Computed values

| compound | symmetry | case | functional | remark | result | measured |
|---|---|---|---|---|---|---|
| TaNbO₅ | No. 6 | neutral interstitial Li atom, 28-atom host supercell, chemical potentials taken from the elemental phases | LAK | doubtful: it includes the strain energy of another functional's geometry | E_f -1.68 eV | - |
| ordered Sn₀.₀₆₂₅Si₀.₄₃₇₅Ge₀.₅ | No. 1 | Al replacing Si (site 2 of 7), 1 in every 14 substituted | PBE | - | lattice constant a 3.988 Å; lattice parameter b 6.958 Å; unit cell dimension c 14.01 Å; avg. dopant–NN distance (4 neighbors) 2.477 Å; per-atom volume change ΔV/V_0 0.591 % | - |
| silica | No. 46 | N replacing O (site 3 of 3), 6.25% N doping | PBE | - | total spin moment per cell 1 Bohr magnetons; largest single-site spin moment (m_max) 0.533 Bohr magnetons | - |
| ScCoSi | No. 62 | (010) surface, thickness t = 7.9 Å | LDA | - | mean NN distance 2.348 Å; slab thickness between the outermost nuclei 6.092 Å; minimum interatomic distance 2.216 Å | - |
| TiPtSe₂STe | - | nanosheet | PBEsol | doubtful | work function Φ 4.61 eV | - |
| ordered GaP₀.₅Sb₀.₅ | No. 166 | - | PET-OMat-S (machine-learned potential) | - | formation energy -0.01 eV per atom | - |
| ordered Sn₀.₅Si₀.₅C | No. 115 | - | PET-OMAD-S (machine-learned potential) | - | highest Gamma-point phonon wavenumber of the calculated cell 716.0 cm⁻¹; ΔH_mix relative to SiC (F4̄3m) and SnC (F4̄3m) 106.5 meV/atom | - |
| In2GaP2Sb | P3m1 | (11-20) surface, 6.4 Å film | PET-MAD-S 1.6 (machine-learned potential) | - | E_surf 0.55 J/m^2 | - |
| Fe3Sn | Fm-3m | - | rev-vdW-DF2 | - | total magnetic moment per atom 1.49 μ_B/atom | Fe3Sn (P63/mmc): saturation moment per atom = 1.7 μB (single crystal, 2 K, SQUID magnetometry) |
| antifluorite diberyllium boride | No. 225 | - | PBEsol+D3(BJ) | doubtful: it includes the strain energy of another functional's geometry | formation energy 0.07 eV per atom | formation enthalpy = -16.7 kcal/mol (298 K) |
| YInCl₂ | No. 160 | nanosheet, 1 layer thick | PBE+D3(BJ) | - | formation energy -1.14 eV per atom | - |
| lead bromide | - | Sb replacing Pb in a sheet, 25% Sb doping | r²SCAN | - | total spin moment per cell 1 Bohr magnetons; largest single-site spin moment (m_max) 0.349 Bohr magnetons | - |
| BaSrRuO₄ | No. 107 | (100) surface, thickness t = 9.7 Å | PW91 | - | density of states within about 0.2 eV of the Fermi energy 0.688 states/eV per atom | - |
| Ga₂AlSb₃ | No. 1 | Ge replacing Ga (site 2 of 4), 1 in every 8 substituted | PBE | - | substitution energy 0.79 eV | - |
| TaSe2 | P63/mmc | - | PBE+D3(BJ) | - | lattice constant a 3.425 Å; unit cell dimension c 12.69 Å; volumetric mass density 8.728 g cm⁻³; mean NN distance 2.596 Å; avg. interlayer spacing 6.347 Å | a = 3.43, c = 12.71 Å (powder X-ray diffraction), density = 8.669 g/cm³ (2H) |
| CsLi₂Cl₃ | No. 63 | Cd replacing Li, 1 in every 8 substituted | PBEsol | - | lattice constant a 9.508 Å; lattice parameter b 12.10 Å; unit cell dimension c 5.821 Å; avg. dopant–NN distance (4 neighbors) 2.734 Å; per-atom volume change ΔV/V_0 6.739 % | - |
| Li₂ScTa | No. 25 | Zn replacing Li (next to 6 Li, 4 Sc and 2 Ta), 25% Zn doping | r²SCAN | - | density of states within about 0.4 eV of the Fermi energy 0.634 states/eV per atom | - |
| VSnSe₄ | No. 10 | nanosheet, 2 monolayers | r2SCAN+rVV10 | - | total magnetic moment per atom 0.18 μ_B/atom | - |
| WMo₂ | No. 164 | Zr replacing W, 25% Zr doping | PBEsol | - | density of states within about 0.4 eV of the Fermi energy 0.534 states/eV per atom | - |
| HfZrWN₃ | No. 44 | - | PET-OMat-S (machine-learned potential) | - | wavenumber of the lowest-lying optical phonon at the Brillouin zone centre (negative if imaginary) -76.53 cm⁻¹ | - |
| RbWO₃ | No. 221 | - | r2SCAN+rVV10 | - | V/N 12.5 Å³/atom | - |
| NaMnH₄ | No. 65 | (010) surface, thickness t = 6.8 Å | PBEsol | - | work function Φ 4.60 eV | - |
| Mg₃Cu₅ | No. 21 | neutral Cu monovacancy (site 2 of 4), 32-atom supercell, Mg-rich conditions | PBEsol | - | E_f 0.67 eV | - |
| rhenium nitride tetrachloride | No. 79 | neutral Cl-on-N antisite, 24-atom host supercell, chemical potentials taken from the elemental phases | PBE | doubtful: it includes the strain energy of another functional's geometry | E_f -0.52 eV | - |
| ZrPtSi | No. 62 | neutral Si-on-Pt antisite, calculated in a cell of 24 atoms | RPBE | - | calculated ε(lowest unoccupied) − ε(highest occupied) 0.000 eV | - |
| wurtzite zinc selenide | - | (101̄0) surface, thickness t = 13.8 Å | PBEsol | - | ionization potential (IP) 5.65 eV | ZnSe (phase not stated): ionisation energy = 6.82 eV (photothreshold) |
| zinc blende gallium nitride | No. 216 | (110) surface, thickness t = 8.0 Å | vdW-DF | - | ionization potential (IP) 5.79 eV | GaN (P63mc): ionisation energy = 7.5 eV (p-type; sum of electron affinity and band gap) |
| calcite-type iron borate | - | neutral interstitial H atom, calculated in a cell of 40 atoms | PBE | - | displacement d_max of the most displaced host atom 0.186 Å | - |
| ordered In₀.₅Ga₀.₅P | No. 156 | (112̄0) surface, thickness t = 10.0 Å | r²SCAN | - | E_surf 0.64 J/m^2 | - |
| alpha-lithium aluminate | - | (112̄0) surface, thickness t = 7.1 Å | r²SCAN | - | ionization potential (IP) 5.96 eV | - |
| Cu₃Al₂ | No. 12 | - | PBEsol | - | density of states within about 0.2 eV of the Fermi energy 0.223 states/eV per atom | - |
| indium monoselenide | No. 58 | (001) surface, thickness t = 8.3 Å | PBEsol | - | mean NN distance 2.654 Å; slab thickness between the outermost nuclei 10.79 Å; minimum interatomic distance 2.654 Å | - |